Computed values

With PET-MAD-S 1.6 (machine-learned potential), we obtain for intermetallic Pd3Cu3In2 (space group Pmm2) a bulk modulus of 124 GPa. Calculations on ordered CdTe0.5Se0.5 (space group P-4m2) with PBEsol yield a bulk modulus of 47 GPa. Experimentally, WP2 (Cmc21) has a bulk modulus of 234 GPa (equation-of-state fit to compression data). Calculations on WP2 (space group P-6m2) with PBEsol yield a bulk modulus of 161 GPa. Calculations on Al6AsP2Sb3 (space group Cm) with PBEsol yield a bulk modulus of 64 GPa. Experimentally, In (I4/mmm) has a bulk modulus of 39.6 GPa (isothermal). Calculations on In (space group Im-3m) with LDA yield a bulk modulus of 47 GPa. With PET-OMat-S (machine-learned potential), we obtain for Nb3TiC2N2 (space group P-6m2) a bulk modulus of 271 GPa. Calculations on Al4Ga4P7As (space group P3m1) with MACE-MPA-0 (machine-learned potential) yield a bulk modulus of 86 GPa. With SevenNet-l3i5+D3(BJ) (machine-learned potential), we obtain for aluminum indium gallium nitride (AlInGa4N6) (space group Cm) a bulk modulus of 173 GPa. With PET-MAD-S 1.6 (machine-learned potential), we obtain for intermetallic Th2Al (space group I4/mcm) a bulk modulus of 56 GPa. Calculations on lithium cadmium chloride (Li2CdCl4) (space group Fd-3m) with PBEsol yield a bulk modulus of 34 GPa. With LDA, we obtain for Zn3Hg2SeTe4 (space group Imm2) a bulk modulus of 54 GPa. Calculations on Sc2TaNbO8 (space group P2) with PBE yield a bulk modulus of 172 GPa. With LDA, we obtain for Pb4SSe2Te (space group Pmmm) a bulk modulus of 58 GPa. With PBEsol+D3, we obtain for ordered Mg0.5Zn0.5Se (space group R3m) a bulk modulus of 59 GPa. Calculations on ordered Ge0.25Si0.75 (space group Cm) with r²SCAN yield a bulk modulus of 91 GPa. Calculations on ordered Cd0.5Zn0.5Cl2 (space group P2/m) with PET-OMat-S+D3(BJ) (machine-learned potential) yield a bulk modulus of 22 GPa. With PET-OMAD-S (machine-learned potential), we obtain for ZnGeCSe (space group R3m) a bulk modulus of 102 GPa. With MACE-MPA-0+D3(BJ) (machine-learned potential), we obtain for TiZrSi2N4O2 (space group P1) a bulk modulus of 94 GPa. With PET-OMat-S (machine-learned potential), we obtain for FeCo2NiB2 (space group Cm) a bulk modulus of 255 GPa. Calculations on antiperovskite Ca3PbO (space group Pm-3m) with WC yield a bulk modulus of 59 GPa. With PET-OMat-S (machine-learned potential), we obtain for intermetallic ZrNb2Ga9 (space group C2/m) a bulk modulus of 112 GPa. Calculations on intermetallic Li2MgAg4Zn (space group R-3m) with PBE yield a bulk modulus of 59 GPa. With PET-MAD-S 1.6 (machine-learned potential), we obtain for zirconium platinum germanide (ZrPtGe2) (space group Pmn2_1) a bulk modulus of 111 GPa. Calculations on AlBiTiScO6 (space group R3) with SevenNet-0 (machine-learned potential) yield a bulk modulus of 136 GPa.